Simulation summary

TaTi2O6 (space group P42/mnm) was studied in PBEsol, where its total magnetic moment per atom equals 0.09 μB per atom. ordered AgSe0.5S1.5 (space group Cc, no. 9) was studied in LDA, where its hole effective mass mh* harmonically averaged over directions equals 0.795 m0. A neutral Pd vacancy (next to 3 Au, 4 Pd and 5 Pt) in Pt3Pd4Au (space group C2/m) (32-atom cell, from the pure elements) was studied in TM (remark: doubtful: it includes the strain energy of another functional's geometry), where its formation enthalpy equals 1.57 eV. Within HISS, a neutral vacant Ga site in AlGa2 (space group P4/mmm, no. 123) (54-atom cell) is found to have a DOS within ~0.4 eV of EF of 0.334 states/eV per atom. Within MS-PBEl, the (100) surface of MoWTa (space group I4mm, no. 107) (12.7 Å film) (remark: doubtful: it includes the strain energy of another functional's geometry) is found to have a surface energy of 3.86 J/m^2. Hf incorporated on the Ti sublattice in NiCo3Ti2 (space group R-3m, no. 166) (1 in 8) was studied in PBEsol (remark: doubtful: the cells may be in different spin or electronic states, so their differences needn't come from the stated change), where its DOS within ~0.4 eV of EF equals 1.327 states/eV per atom. Within r2SCAN, the (100) surface of YCaSe2F (space group P4/nmm, no. 129) (7.9 Å film) is found to have a mean distance to the closest neighbouring atom of 2.519 angstrom, a film thickness measured between the outermost atomic centers of 6.681 angstrom and a minimum interatomic distance of 2.183 angstrom. Within r2SCAN, the (100) surface of TiMnLaGe2 (space group I-4m2, no. 119) (4.1 Å film) (remark: doubtful) is found to have a workfunction of 3.51 eV. A neutral vacant Rh site in a sheet of RhPoBr (36-atom cell) was studied in HSE06, where its height difference Δz between the highest and lowest atoms equals 3.073 angstrom, its mean outward displacement of first-shell atoms from the defect site equals 0.064 angstrom and its largest displacement magnitude among host-lattice atoms equals 0.261 angstrom. A thin (110)-oriented layer of Al3AgY4 (about 10 Å thick, with In for the outermost Al) was studied in HSE06, where its workfunction equals 3.42 eV. Al2CuNiRu (space group I4mm, no. 107) was studied in LDA (VWN), where its calculated energy gap equals 0.00 eV. Within r2SCAN+D3(BJ)-ATM+SOC, the (001) surface of WMg3N3 (space group Cmcm, no. 63) (4.4 Å film) is found to have an IP of 2.95 eV. Within r2SCAN+D3(BJ)-ATM, scrutinyite-type tin dioxide is found to have an atomic volume of 11.8 Å³ per atom. Measurements on SnO2 (P42/mnm) find a volume of 11.91 Å³/atom (diffraction). A (001) film of LaPdGe2 (about 9 Å thick) was studied in PBEsol, where its DOS within ~0.2 eV of EF equals 0.515 states/eV per atom. The (100) surface of La3Co2Si2N3 (space group I4/mmm) (7.5 Å film) was studied in HSE06 (remark: doubtful: it includes the strain energy of another functional's geometry), where its surface energy equals 1.64 J/m^2. Within SG4, Cl substituting for S (site 2 of 3) in Mo3ReS6Te2 (space group Pmm2) (16.7% Cl) is found to have a DOS within ~0.4 eV of EF of 0.273 states/eV per atom.